Benchmark for C6H14Cl5MoN2O2 (P-1)

Volume. Calculations give 11.77 Å³/atom with r2SCAN+rVV10. Measurements give 12.09 Å³/atom (100 K, diffraction).